{"formula": "rhombohedral Na2Hf3Cl8", "sg": "R3m, No. 160", "xc": "PET-MAD-S 1.6 (machine-learned potential)", "volume per atom [Å³/atom]": 23.3}
{"formula": "B2 CoAl", "case": "(001)-plane biaxial strain: -1%", "xc": "CHGNet 0.3.0 (machine-learned potential)", "remark": "without LO-TO splitting", "ω_max(Γ) [cm⁻¹]": 222}
{"formula": "hexagonal Ba3BPO7", "sg": "P63mc, No. 186", "case": "-1.5% axial strain in the [0001] direction", "xc": "PET-OMAD-S (machine-learned potential)", "volume per atom [Å³/atom]": 15.8}
{"formula": "CuInSe2", "sg": "P-4m2", "xc": "rSCAN", "volume per atom [Å³/atom]": 24.5, "measured": "CuInSe2 (I-42d): volume 24.26 Å³/atom (diffraction)"}
{"formula": "monoclinic Cd3S2Se", "sg": "Cm, No. 8", "case": "(100)-plane biaxial strain: -1.5%", "xc": "MACE-MPA-0 (machine-learned potential)", "strain energy [meV/atom]": 2.193, "⟨σ_∥⟩ (tension positive) [GPa]": -0.857}
{"formula": "tetragonal Ge3Sn", "sg": "P-4m2, No. 115", "xc": "PET-MAD-S 1.6 (machine-learned potential)", "elastic stiffness c44 [GPa]": 35.58, "VRH Poisson's ratio": 0.275, "Vickers hardness H_V from an empirical formula [GPa]": 4.337, "aggregate compressional wave velocity V_P [km s⁻¹]": 4.149, "isotropic aggregate V_S [km s⁻¹]": 2.312, "θ_D from the mean sound velocity [K]": 258.7}
{"formula": "orthorhombic Ti2CN", "sg": "Pmm2, No. 25", "case": "-0.8% axial strain in the [010] direction", "xc": "PET-OMat-S (machine-learned potential)", "volume per atom [Å³/atom]": 10.2}
{"formula": "cubic Ni2ZnC", "sg": "Fm-3m, No. 225", "xc": "r²SCAN", "density of states N(E) averaged over approximately E_F ± 0.2 eV [states/eV per atom]": 0.706, "Fermi velocity averaged over the Fermi surface [10⁵ m/s]": 3.349}
{"formula": "hexagonal Eu2AgCuP2", "sg": "P-6m2, No. 187", "xc": "GGA-PBEsol", "net spin moment [μB per atom]": 2.34}
{"formula": "hexagonal Ag3Pd3Sn2", "sg": "P-6m2, No. 187", "xc": "MACE-MPA-0 (machine-learned potential)", "bulk elastic modulus [GPa]": 97}
{"formula": "AlSb", "case": "+1.5% axial strain in the [001] direction", "xc": "GGA-PBEsol", "ρ [g/cm^3]": 4.214, "average nearest-neighbor distance ⟨d_NN⟩ [Å]": 2.670, "minimum first-shell distance around Sb [Å]": 2.670, "longest Sb–neighbour distance in the first coordination sphere [Å]": 2.670, "strain averaged over the two transverse directions [%]": -0.482, "measured": "unstrained AlSb (F-43m): density 4.18 g/cm³ (solid at its melting point)"}
{"formula": "yavapaiite-type BaMoP2O8", "case": "(001)-plane biaxial strain: +1%", "xc": "GGA-PBEsol", "net spin moment [μB per atom]": 0.17}
{"formula": "monoclinic MgCd4Zn3O8", "sg": "Pm, No. 6", "case": "-1.2% axial strain in the [001] direction", "xc": "HSE06@PBE", "calculated direct gap E_g,dir [eV]": 1.809}
{"formula": "α-HGaO2", "sg": "Pnma, No. 62", "case": "+1.5% axial strain in the [010] direction", "xc": "HSE06@PBE", "calculated band gap [eV]": 5.22, "measured": "HGaO2 (α, orthorhombic, Pnma): optical gap 5.27 eV (direct allowed, sol-gel film on quartz annealed at 300 C, UV-VIS absorption)"}
{"formula": "CsInCl2", "sg": "Cmcm", "case": "+4.5% shear strain between [100] and [001]", "xc": "PET-MAD-S 1.6 (machine-learned potential)", "strain energy [meV/atom]": 0.590, "shear stress σ_s [GPa]": 0.107}
{"formula": "orthorhombic GeSi2C2Sn", "sg": "Imm2, No. 44", "case": "+0.5% axial strain in the [010] direction", "xc": "GGA-PBEsol", "volume per atom [Å³/atom]": 14.8}
{"formula": "SnSi7C8", "sg": "R3m", "case": "+0.5% biaxial strain in the (0001) plane", "xc": "GGA-PBE", "unit-cell edge length a [Å]": 3.172, "unit-cell edge length c [Å]": 62.16, "ρ [g/cm^3]": 3.784, "average nearest-neighbor distance ⟨d_NN⟩ [Å]": 1.905, "minimum first-shell distance around Si [Å]": 1.856, "longest Si–neighbour distance in the first coordination sphere [Å]": 1.935}
{"formula": "TaWNi6", "sg": "P-6m2", "case": "-0.8% biaxial strain in the (0001) plane", "xc": "r²SCAN", "calculated band gap [eV]": 0.00}
{"formula": "Ga5P3As2", "sg": "R3m", "xc": "PET-OMat-S (machine-learned potential)", "formation enthalpy [eV/atom]": -0.37}
{"formula": "monoclinic ScNbO4", "sg": "P21, No. 4", "case": "using the YNbO4 cell parameters", "xc": "GGA-PBEsol", "hole eff. mass (directional harmonic avg.) [m_e]": 2.135}
{"formula": "cubic SrSnO3", "sg": "Pm-3m, No. 221", "xc": "DFT-LDA", "calculated band gap [eV]": 1.80, "measured": "SrSnO3 (Pnma): band gap 4.1 eV"}
{"formula": "hexagonal CoIn2TiO6", "sg": "P-6m2, No. 187", "xc": "PET-OMat-S (machine-learned potential)", "frequency of the lowest Γ-point optical mode (negative values denote imaginary frequencies) [cm⁻¹]": 68.63}
{"formula": "gamma-TiAl", "xc": "r²SCAN", "volume per atom [Å³/atom]": 16.0}
{"formula": "tetragonal IrCoAl2", "sg": "P4/mmm, No. 123", "case": "+3.6% strain along the [001] axis, no transverse cell relaxation", "xc": "GGA-PBE", "net spin moment [μB per atom]": 0.08}